At the r2SCAN+U level, CaEu2Cu2O6 in C2/c shows a V/N of 12.5 Å³ per atom. In experiments on it, the volume is 12.38 Å³/atom (diffraction).
At the r2SCAN+rVV10 level, Cd5PoS4 in I-4m2 shows a V/N of 27.2 Å³ per atom.
At the r2SCAN+rVV10 level, Ba2MnPaS5 in Cmc21 shows a V/N of 26.5 Å³ per atom.
At the r2SCAN meta-GGA level, Gd2CoSi2 in C2/m shows a V/N of 19.3 Å³ per atom. Measurements on it find a volume of 19.35 Å³/atom (diffraction).